Simulation summary

Q: What does LDA (VWN) give for GeBi2Se4 (R3m)?
A: The calculated band gap is 0.26 eV.

Q: What does AM05 give for Ga4InN5 (C2/m)?
A: The calculated band gap is 0.36 eV.
In the lab, Ga4InN5 (alloy, P63mc) shows a band gap of 2.58 eV (film, 51 nm, band-edge photoluminescence peak).

Q: What does PBE0 give for hafnium(IV) chloride (HfCl4) (P2/c)?
A: The calculated band gap is 5.98 eV.

Task: estimate the PBEsol result for CrMn2Se3 (Immm).
Answer: calculated band gap 0.00 eV

Q: What does PBE give for GaNiRuTi (P4mm)?
A: The calculated band gap is 0.00 eV.

Task: estimate the PBEsol result for the (110) facet of sphalerite zinc telluride (slab thickness = 8.6 Å).
Answer: calculated band gap 1.85 eV
In the lab, bulk ZnTe (F-43m) shows a band gap of 2.2 eV (approximate).

Task: estimate the revTPSS result for MoWTeSSe2 (Pm).
Answer: calculated band gap 0.74 eV

Q: What does r²SCAN give for the (100) facet of dinickel boride (Ni2B) (I4/mcm) (slab thickness = 7.4 Å)?
A: The calculated band gap is 0.00 eV.
As measured, bulk Ni2B (I4/mcm) has a band gap of 0 eV (metallic, no gap).

Q: What does optB86b-vdW give for a two-dimensional structure of molybdenum sulfoselenide (MoSeS) (C2/m) (N = 2 layers)?
A: The calculated band gap is 1.10 eV.
Experiment gives MoSeS (P3m1) an optical gap of 1.78 eV (film, 1 layer, 0 K, photoluminescence of the neutral exciton).

Task: estimate the HSE06@PBE result for the (010) facet of GaAlAs2 (Cm) (slab thickness = 6.0 Å).
Answer: calculated band gap 1.52 eV

Q: What does PBEsol give for dipotassium tetrabromopalladate (K2PdBr4) (P4/mmm)?
A: The calculated band gap is 1.15 eV.
Experiment gives it an optical gap of 1.82 eV (single crystal, 8 K, optical absorption).

Task: estimate the PBE result for diindium trioxide (In2O3) (P2_1/m).
Answer: calculated band gap 0.47 eV
In the lab, In2O3 (cubic bixbyite, Ia-3) shows a band gap of 2.9 eV.

Q: What does HSE06@PBE give for the (10-10) facet of B6N3AsP2 (P31m) (slab thickness = 13.0 Å)?
A: The calculated band gap is 0.68 eV.

Task: estimate the PBE result for the (11-20) facet of GaLiAsI (R3m) (slab thickness = 8.3 Å).
Answer: calculated band gap 1.37 eV

Q: What does HSE06@PBE give for a two-dimensional structure of PtSnS4 (P2/m) (N = 4 layers)?
A: The calculated band gap is 1.68 eV.

Task: estimate the PBEsol result for InGaO3 (R3c).
Answer: calculated band gap 1.75 eV
Experimentally, InGaO3 (β-Ga2O3 type, C2/m) has a band gap of 3.3 eV (approximate).

Task: estimate the HSEsol result for a two-dimensional structure of tetradymite Bi2Te2S (N = 2 layers).
Answer: calculated band gap 1.02 eV
When bulk Bi2Te2S (R-3m) is measured, the band gap is 0.22 eV (polycrystal, from the Seebeck coefficient against temperature).

Task: estimate the HSE06@PBE result for BaSeS (Cc).
Answer: calculated band gap 1.99 eV

Task: estimate the LDA result for a two-dimensional structure of ScHO2 (Cmc2_1) (1-layer slab).
Answer: calculated band gap 4.10 eV

Q: What does PBE give for the (110) facet of Ti2ZrN2O (I4mm) (slab thickness = 6.6 Å)?
A: The calculated band gap is 0.00 eV.

Q: What does HSE06@PBE give for the (010) facet of Ge2NPO (Cc) (slab thickness = 12.4 Å)?
A: The calculated band gap is 2.21 eV.

Q: What does PBE+D3(BJ) give for a two-dimensional structure of Zr2Hf3S10 (C2/m) (N = 2 layers)?
A: The calculated band gap is 1.05 eV.

Task: estimate the PBE result for NbBiCs4Br4Cl8 (C2/m).
Answer: calculated band gap 0.53 eV

Q: What does PBEsol+D3(BJ) give for the (100) facet of AlGa2NAs2 (I-4m2) (slab thickness = 5.7 Å)?
A: The calculated band gap is 0.00 eV.

Q: What does HSE03 give for NbTaLi2O6 (R3)?
A: The calculated band gap is 4.72 eV.

Task: estimate the HSE06@PBE result for a two-dimensional structure of ZrHf3Se8 (C2/m) (N = 2 layers).
Answer: calculated band gap 1.30 eV

Q: What does PBEsol give for the (010) surface of TiAl2N3 (Pmmn) (6.1 Å film)?
A: The calculated band gap is 0.00 eV.

Task: estimate the r2SCAN+rVV10 result for a two-dimensional structure of indium(II) sulfide (InS) (P6_3/mmc) (N = 3 layers).
Answer: calculated band gap 1.64 eV
Experimentally, bulk InS (orthorhombic, Pnnm) has a band gap of 2.07 eV (4.2 K).

Task: estimate the B3LYP result for ZnNa2S2 (Ibam).
Answer: calculated band gap 3.96 eV

Q: What does GW (G₀W₀@PBE) give for zinc-blende tin monocarbide?
A: The calculated band gap is 1.08 eV.

Q: What does LDA give for zinc-blende SiGe (F-43m)?
A: The calculated band gap is 0.50 eV.
In the lab, Si0.5Ge0.5 (alloy, amorphous) shows an optical gap of 1.45 eV (film, hydrogenated a-Si,Ge:H, about 50 at.% Ge, glow discharge, Tauc plot).

Task: estimate the GW (G₀W₀@PBE) result for TiHfZr2O8 (Immm).
Answer: calculated band gap 4.20 eV